Calculated properties

DFT-PBE gives Pt2In3Ga [P-4m2] (at 1.5 GPa) an average volume per atom of 21 A^3/atom.
DFT-PBEsol gives BeCdNCl [P3m1] (at 5 GPa) an average volume per atom of 16 A^3/atom.
MACE-MPA-0 (machine-learned potential) gives GeBiInTe4 [I-4m2] (at 6 GPa) an average volume per atom of 29 A^3/atom.
DFT-PBEsol predicts that Cu2GaAlO4 [P-3m1] (+2% biaxial strain in the (0001) plane) has an average volume per atom of 11 A^3/atom.
DFT-r2SCAN predicts that VO2(B) has an average volume per atom of 11 A^3/atom. Measurements on it find a volume of 11.42 Å³/atom (diffraction).
PET-OMat-S (machine-learned potential) predicts that Na2Mn2AsSb [P4mm] (remark: doubtful: it relaxed to a cell whose proportions differ from the given one's by over 8%) has an average volume per atom of 20 A^3/atom.
DFT (LDA) gives B2NP [R3m] (+1% biaxial strain in the (0001) plane) an average volume per atom of 9 A^3/atom.
DFT-PBEsol gives PbTiN2 [P4/nmm] (-2.4% biaxial strain in the (100) plane) an average volume per atom of 14 A^3/atom.